Simulation summary

With Boltzmann equation in the hybrid HSE06, we obtain for BaLa3LuSi3O13 (P63) (temperature: 300) a mean lattice thermal conductivity at 300 K by the Boltzmann equation in HSE06 of 2.20 W/(m K), a lattice thermal conductivity in its worst direction at 300 K by the Boltzmann equation in HSE06 of 2.13 W/(m K), a ratio of the best direction's lattice thermal conductivity to the worst's at 300 K by the Boltzmann equation in HSE06 of 1.10, a mean width of the phonons, as a share of their frequency, in HSE06 at 300 K of 2.4 % and a share of the lattice thermal conductivity that is tunnelling between modes at 300 K by the Boltzmann equation in HSE06 of 20.61 %. Calculations on YTa3N6 (P21/m) with r²SCAN, Reuss's bound at 300 K yield a Reuss bulk modulus at 300 K by r2SCAN of 244.1 GPa. Calculations on TlCu3In6SiTe13 (P1) with r2SCAN yield a volume of 33.8 Å³ per atom. With r2SCAN, we obtain for ReIrBe2 (Fm-3m) a depth of absorption at 30.4 nm by TDDFT of 31.5 nm, a depth of absorption at 58.4 nm by TDDFT of 5.8 nm, a reflectance at 30.4 nm by TDDFT of 0.39 % and a reflectance at 58.4 nm by TDDFT of 34.4 %. Measurements on Nb3Sb (Pm-3n) find a density of 9.126 g/cm³ (β-W). Calculations on Nb3Sb (Pm-3n) with r2SCAN yield a density of 9.03 g/cm³, an energy above competing phases of -140 meV/atom, a cohesive energy of 5.82 eV/atom and a states at Fermi level of 0.33 per eV per atom. Calculations on Cu4Si (I4/m) with r2SCAN yield a volume of 11.5 Å³ per atom. Calculations on alpha-gadolinium pyrosilicate with r²SCAN, with HSE06's ε∞ yield a static dielectric constant of 13.4. With r²SCAN+rVV10, we obtain for PdV2Se6 (40-1) (C2/m) a surface energy of 0.30 J/m². Calculations on CuBe3AlO5 (P3m1) (temperature: 300, grain: 20) with r²SCAN+U yield a lattice thermal conductivity in its best direction at 300 K by the Boltzmann equation in r2SCAN+U of 116.25 W/(m K), a mean lattice thermal conductivity with one isotope of each element at 300 K by the Boltzmann equation in r2SCAN+U of 91.53 W/(m K), a free path beyond which half of the heat is carried at 300 K by the Boltzmann equation in r2SCAN+U of 52.9 nm, a lattice thermal conductivity along a at 300 K by the Boltzmann equation in r2SCAN+U of 116.25 W/(m K), a lattice thermal conductivity along b at 300 K by the Boltzmann equation in r2SCAN+U of 116.25 W/(m K) and a lattice thermal conductivity along c at 300 K by the Boltzmann equation in r2SCAN+U of 34.42 W/(m K). With r²SCAN+rVV10, we obtain for Hg(IO3)2 (P21) a shear modulus of 19 GPa and a Young's modulus of 50 GPa. With r²SCAN+rVV10, we obtain for HgCdAs4 (C2221) a volume of 25.0 Å³ per atom. Calculations on SrSbSe2F (Pca21) with r²SCAN+rVV10 yield a density of 5.15 g/cm³, an energy above competing phases of -15 meV/atom and a cohesive energy of 4.13 eV/atom. Calculations on Fe2CoNi (P2/m) with G₀W₀@PBEsol yield a lifetime of electrons at 2 eV by G0W0 from PBEsol of 2.5 fs, an inelastic mean free path of electrons at 2 eV by G0W0 from PBEsol of 1.5 nm, an inelastic mean free path of electrons at 5 eV by G0W0 from PBEsol of 1.2 nm, a lifetime of holes at 2 eV by G0W0 from PBEsol of 3.8 fs, an inelastic mean free path of holes at 2 eV by G0W0 from PBEsol of 0.5 nm and a ratio of majority to minority electrons' paths at 2 eV by G0W0 from PBEsol of 17.1. Calculations on CoAlO3 (R-3) (temperature: 300) with HSE06 yield a lattice thermal conductivity in its best direction at 300 K by the Boltzmann equation in HSE06 of 44.76 W/(m K), a mean lattice thermal conductivity with one isotope of each element at 300 K by the Boltzmann equation in HSE06 of 44.17 W/(m K), a share of the heat-carrying phonons' scattering that is by four-phonon collisions at 300 K by the Boltzmann equation in HSE06 of 1.7 %, a free path beyond which half of the heat is carried at 300 K by the Boltzmann equation in HSE06 of 81.2 nm, a lattice thermal conductivity along a at 300 K by the Boltzmann equation in HSE06 of 44.76 W/(m K) and a lattice thermal conductivity along b at 300 K by the Boltzmann equation in HSE06 of 44.76 W/(m K). Experiment gives CaNb2O6 (Pbcn) a volume of 12.41 Å³/atom (diffraction). Calculations on CaNb2O6 (C2/m) with r2SCAN yield a volume of 13.8 Å³ per atom. Calculations on K3BaMn6Ga2As8 (01-11) (P-3m1) with r2SCAN yield a work function of 3.12 eV. Calculations on ordered W0.5Mo0.5N2 (P-6m2) with HSE06 with spin-orbit coupling where it matters, at 300 K yield a density-of-states mass of the holes in HSE06 of 0.40 mₑ. Measurements on CaIn2O4 (orthorhombic, Pnma) find a band gap of 3.88 eV (powder, diffuse reflectance). Calculations on calcium indate (Fd-3m) with HSE06 yield a calculated least direct gap of 3.57 eV. Calculations on KInThCl6 (P-6) with r²SCAN+rVV10 yield a highest vibration at Γ, without the longitudinal shift of 262 cm⁻¹, a frequency of the strongest Raman line of 262 cm⁻¹, a scattering efficiency of the strongest Raman line above 50 cm⁻¹ of 338.5 10⁻⁹ per cm and steradian, a share of the strongest Raman line in the spectrum's area of 29 % and a scattering efficiency of all the Raman lines above 50 cm⁻¹, longitudinal ones aside of 1171.7 10⁻⁹ per cm and steradian. With r2SCAN, we obtain for GaSnSbO6 (210) (P42nm) (remark: may be polar) a surface energy of 1.60 J/m². In experiments on SrSnO3 (Pnma), the volume is 13.13 Å³/atom (diffraction). Calculations on orthorhombic SrSnO3 (Pnma) with r2SCAN yield a volume of 13.2 Å³ per atom. With r2SCAN, we obtain for NaVS2 (C2/m) a formation energy of -1.33 eV per atom. Calculations on Sr2ZrN2 (R-3m) with vdW-DF3-opt2 yield a volume of 19.3 Å³ per atom. When NdN (cubic, Fm-3m) is measured, the density is 7.69 g/cm³ (theoretical density). Calculations on neodymium nitride (P63mc) with LDA yield a density of 6.88 g/cm³ and an energy above competing phases of 101 meV/atom.